Calculated properties

| formula | space group | system | theory | volume per atom [Å^3/atom] | experimental value |
|---|---|---|---|---|---|
| NaInO2 | P63/mmc | - | DFT-PBEsol | 15.2 | - |
| RbO3F | R3m | - | SevenNet-l3i5+D3(BJ) (machine-learned potential) | 22.0 | - |
| Ti3Al | P63/mmc | at 1.5 GPa | EAM (force field) | 17.0 | Ti3Al (P63/mmc) at ambient pressure: volume 16.72 Å³/atom (300 K, diffraction) |
| FeSeS | Pmn2₁, No. 31 | - | PET-OMAD-S (machine-learned potential) | 14.4 | - |
| half-Heusler TiNiSn | - | - | DFT-PBEsol | 16.8 | volume 17.44 Å³/atom (diffraction) |
| hexagonal diamond Si | P63/mmc | - | LAK | 20.4 | Si (Fd-3m): volume 20.02 Å³/atom (298 K, diffraction) |
| HfSiC₂ | P3m1, No. 156 | -1.6% strain applied along the [11̄00] axis | SevenNet-0 (machine-learned potential) | 12.8 | - |
| FeSi-type CoSi | - | under 4.5 GPa | DFT-PBEsol | 10.4 | - |
| hcp Ag | P63/mmc | +3% uniaxial strain along [1-100] | EAM (force field) | 17.3 | unstrained Ag (P63/mmc): volume 17.81 Å³/atom (diffraction) |
| Ni₂AgSn | Fm3̄m, No. 225 | - | DFT (LDA) | 13.8 | - |
| cubic KTaO₃ | - | under 15 GPa | LAK | 12.1 | KTaO3 (Pm-3m) at ambient pressure: volume 12.69 Å³/atom (298 K, diffraction) |
| MgCd₂Se₃ | I4̄m2, No. 119 | - | DFT (LDA) | 26.9 | - |
| rock-salt SrTe | Fm3̄m, No. 225 | - | DFT-PBEsol | 36.2 | - |
| NaCl-type RbI | - | under 1 GPa | DFT-PBEsol | 45.1 | RbI (Fm-3m) at ambient pressure: volume 49.21 Å³/atom (diffraction) |
| B2 YAu | - | - | DFT-r2SCAN | 23.0 | volume 22.54 Å³/atom (diffraction) |
| B4 ZnO | - | under 2 GPa | PET-MAD-S 1.6 (machine-learned potential) | 11.6 | ZnO (P63mc) at ambient pressure: volume 11.90 Å³/atom (293 K, diffraction) |